Compound, Space group, Case, measured, Theory, Remark, Result
CoCr2O4 spinel, -, -, "net moment 0.0114 μB/atom (the net moment of a conical spiral, on a single crystal)", r2SCAN, not the ground state, magnetization M 1.29 μB per atom
CS14, No. 166, under 0.5 GPa, -, r²SCANh, -, calculated smallest direct gap 3.526 eV
Fr2KI3, P-3m1, P3m1 order with 33% unlike pairs, -, r2SCAN, -, volume per atom 55.9 Å^3/atom
Ge6SSeTe4, No. 164, -, -, WC, -, calculated energy gap 0.26 eV
Ca2CrO3Br, No. 129, -, -, HSE12, not the ground state, hole eff. mass (directional harmonic avg.) 1.313 m_0; maximum site-projected spin moment 2.514 Bohr magnetons
CsGeO, No. 139, -, -, MACE-MPA-0 (machine-learned potential), doubtful: it relaxed to a cell whose proportions differ from the given one's by over 8%; without LO-TO splitting, top zone-centre optical mode 698 cm-1
BaIr2Tl5, No. 71, -, -, PBEsol, -, volume per atom 25.2 Å^3/atom
CrRuFe2P4, No. 6, -, -, LAK, doubtful: it includes the strain energy of another functional's geometry, E_form -0.24 eV per atom
La4SbS7, No. 115, -, -, SevenNet-0 (machine-learned potential), -, lowest optical-branch frequency at the BZ center (negative for an imaginary mode) 17.37 cm-1
Na3TaF8, No. 15, -, volume 12.42 Å³/atom (diffraction), LDA, -, volume per atom 11.5 Å^3/atom
Ba2Ag4InPb3, No. 115, -, -, PET-OMAD-S (machine-learned potential), without LO-TO splitting, top zone-centre optical mode 139 cm-1
C2H6Se6, No. 14, -, -, LDA, -, hole eff. mass (directional harmonic avg.) 1.845 m_0
SnGeC4, No. 156, -, -, PET-OMAD-S (machine-learned potential), -, lowest optical-branch frequency at the BZ center (negative for an imaginary mode) -43.27 cm-1
Ni5FeCo4, P4/mmm, -, -, PBEsol, -, density of electronic states g(E) within roughly 0.2 eV on either side of the Fermi level 1.406 states/eV per atom; spin polarization near the Fermi level -78.22 %; maximum site-projected spin moment 2.734 Bohr magnetons
AlB4NP4, No. 160, under 20 GPa, -, HISS, -, volume per atom 10.4 Å^3/atom
LaHfSbO6, No. 149, (11-20) plane strained biaxially by -1%, -, r2SCAN, -, volume per atom 14.2 Å^3/atom